crystal & symmetry & method & average volume per atom [Å^3/atom] & measured \\
\hline
Na4Hg3F13 & No. 2 & r²SCAN & 14.8 & - \\
PbBeF4 & No. 164 & HSE06+D3 & 14.3 & PbBeF4 (Pnma): volume = 12.91 Å³/atom (diffraction) \\